Computed values

compound & symmetry & functional & remark & highest-frequency Γ mode without LO–TO splitting [1/cm] & experimental value \\
\hline
MnWO4 & P2/c & vdW-DF3-opt2 & without LO-TO splitting & 782 & highest zone-centre phonon 885 cm⁻¹ (wolframite, highest Raman-active mode (Ag); infrared modes not listed, Raman spectroscopy) \\
osbornite (TiN) & - & PET-OMat, harmonic, on a structure that the potential relaxed and DFT didn't & without LO-TO splitting & 487 & - \\
rock-salt RbF & Fm-3m & r2SCAN & without LO-TO splitting & 157 & highest zone-centre phonon 156 cm⁻¹ (far-infrared reflection) \\
scheelite SrWO4 & I41/a & r2SCAN+rVV10 & without LO-TO splitting & 935 & highest zone-centre phonon 921 cm⁻¹ (room-temperature Raman scattering) \\
orthorhombic PdSe2 & Pbca & HSE06 & without LO-TO splitting & 285 & highest zone-centre phonon 271.5 cm⁻¹ (orthorhombic puckered pentagonal layered, 300 K, Raman) \\
tetragonal BiOBr & P4/nmm & HSE06+D3 & without LO-TO splitting & 485 & - \\
anatase TiO2 & I41/amd & HSE06 & without LO-TO splitting & 639 & highest zone-centre phonon 639 cm⁻¹ (anatase, powder, Raman) \\
wurtzite CdSe & - & r2SCAN+D4 & without LO-TO splitting & 187 & - \\